Compound & Space group & Case & Functional & Remark & Result & observed \\
\hline
magnesium scandium hafnium oxide MgSc$_2$HfO$_6$ & Imm2 & - & DFT-PBE & doubtful & hole effective mass (harmonic mean over directions) 1.410 mₑ & - \\
δ-MoN & P63mc & - & PET-OMAD-S (machine-learned potential) & doubtful: it includes the strain energy of another functional's geometry & E$_f$ -0.63 eV atom⁻¹ & MoN (phase not stated): formation enthalpy = -70 kJ/mol \\
B20 CoSi & P213 & - & DFT (LDA) & without LO-TO splitting & highest-frequency Γ mode without LO–TO splitting 452 cm^-1 & highest zone-centre phonon = 423.4 cm⁻¹ (B20 cubic, single crystal, 40 K, inelastic neutron scattering) \\
rock-salt CdS & Fm-3m & - & PBE+D3(BJ) & - & average volume per atom 19.8 A^3/atom & CdS (F-43m): volume = 24.81 Å³/atom (diffraction) \\
scandium aluminum nitride Sc$_2$AlN$_3$ & Immm & - & DFT-PBE & - & volumetric mass density 4.147 g/cm^3; average nearest-neighbor distance ⟨d$_{NN}$⟩ 2.141 Å; lattice constant a 3.085 Å; cell length b 4.466 Å; c 9.237 Å; average Al-site bond length (6 nearest neighbors) 2.149 Å & - \\
SnPb$_4$S$_2$Te$_3$ & C2/m & (001) plane strained biaxially by +1%, remaining dimensions unchanged & DFT-PBEsol & - & E$_{strain}$ 2.135 meV/atom; half-trace of the in-plane stress tensor (compression negative) 1.154 GPa & - \\
scandium gallium nitride ScGaN$_2$ & P4/mmm & under 6 GPa & DFT-PBEsol & - & average volume per atom 10.2 A^3/atom & - \\
hcp Cu & - & - & SevenNet-l3i5 (machine-learned potential) & - & total energy with respect to the face-centered cubic phase -0.29 meV/atom & - \\